First-principles data

## γ-Ni<sub>2</sub>SiO<sub>4</sub>, -2.4% biaxial strain in the (111) plane
AM05 results
theoretical band gap: 0.41 eV

## Ge<sub>3</sub>C (No. 160)
PET-OMat-S (machine-learned potential) results
lowest optical phonon at the zone centre (negative if imaginary): 86.73 cm⁻¹

## GeSc<sub>2</sub>Se<sub>2</sub>Te<sub>2</sub>, two-dimensional crystal
PW91 results
remark: doubtful
electron affinity: 4.98 eV

## IrBa<sub>2</sub>O<sub>4</sub> (No. 139), -1.5% uniaxial strain along [100]
MACE-MPA-0 (machine-learned potential) results
remark: without LO-TO splitting
highest zone-center phonon frequency: 542 cm-1

## NiCeSi<sub>2</sub> (No. 63), -2% biaxial strain in the (001) plane
DFT-PBE results
longest distance from Si to its first shell of neighbours: 2.406 Å
strain normal to the (001) plane: 1.362 %

## CdP2 (I4122)
DFT-PBEsol results
volume: 21.7 Å³/atom
measured: CdP2 (Pna21): volume 23.07 Å³/atom (diffraction)

## SiSn (No. 216)
DFT-PBEsol results
density: 4.519 g/cm³
mean distance to the nearest neighbour: 2.597 Å
lattice constant a: 5.998 Å
shortest distance from Sn to another atom: 2.597 Å

## TiHfPb<sub>2</sub>O<sub>6</sub> (No. 25)
DFT-PBEsol results
volume: 13.4 Å³/atom

## LaOF (F-43m)
DFT-PBEsol results
static dielectric constant: 15.8

## V5B2Si (I4/mcm), +2% biaxial strain in the (001) plane
DFT-PBEsol results
density of states within about 0.4 eV of the Fermi level: 0.510 states/eV per atom
energy relative to the unstrained cell: 13.92 meV/atom
mean in-plane stress, positive in tension: 9.912 GPa

## PbSiGe<sub>2</sub> (No. 115)
DFT-PBEsol results
remark: doubtful
density of states within about 0.2 eV of the Fermi level: 0.113 states/eV per atom

## InGaAlAs3 (Imm2), -1.5% uniaxial strain along [010], other dimensions held
PBEsol+D3(BJ) results
theoretical band gap: 0.23 eV

## half-Heusler PtYSb
DFT-PBEsol results
Poisson's ratio (Hill average): 0.293
longitudinal speed of sound in a polycrystal: 4.329 km/s
transverse speed of sound in a polycrystal: 2.344 km/s
elastic Debye temperature: 273.1 K
measured: longitudinal speed of sound 4.409 km/s (polycrystal, 92.4% dense, ultrasonic pulse echo), transverse speed of sound 2.512 km/s (polycrystal, 92.4% dense, ultrasonic pulse echo), Debye temperature 283 K (polycrystal, 92.4% dense, from elastic constants, from ultrasonic pulse-echo speeds of sound)

## Ba2PbTiO6 (Fm-3m)
SevenNet-l3i5 (machine-learned potential) results
remark: without LO-TO splitting
highest zone-center phonon frequency: 687 cm-1

## Cu<sub>2</sub>CdMgO<sub>4</sub> (No. 99), at 7.5 GPa
DFT (LDA) results
density of states within about 0.2 eV of the Fermi level: 0.281 states/eV per atom

## cubic perovskite TiBaO<sub>3</sub>, +1% uniaxial strain along [110]
vdW-DF-C09 results
volume: 12.7 Å³/atom
measured: unstrained TiBaO3 (Pm-3m): volume 12.89 Å³/atom (diffraction)

## CoHSe2 (Cmcm), at a pressure of 5 GPa
DFT (LDA) results
density of states within about 0.2 eV of the Fermi level: 0.487 states/eV per atom

## InAlP2 (R3m)
r2SCAN+rVV10 results
volume: 22.9 Å³/atom

## B2 AgSc
DFT-PBEsol results
lattice constant a: 3.381 Å
density: 6.568 g/cm³
mean distance to the nearest neighbour: 2.928 Å
measured: a = 3.412 Å (CsCl type, 298 K)

## Sn4SiGe5 (Imm2), -1.5% biaxial strain in the (001) plane
DFT-PBE results
volume: 27.9 Å³/atom

## NbMnP<sub>2</sub> (No. 164)
DFT-PBE results
net magnetic moment: 0.49 μB/atom

## AlScN<sub>2</sub> (No. 123), -2.4% biaxial strain in the (100) plane
DFT-PBEsol results
theoretical band gap: 0.35 eV

## thiospinel FeRh<sub>4</sub>CuS<sub>8</sub>
DFT-PBEsol results
volume: 16.3 Å³/atom

## hexagonal La<sub>2</sub>O<sub>3</sub>, +3% biaxial strain in the (0001) plane
PET-OMat-S+D3(BJ) (machine-learned potential) results
volume: 16.5 Å³/atom
measured: unstrained La2O3 (Ia-3): volume 18.62 Å³/atom (diffraction)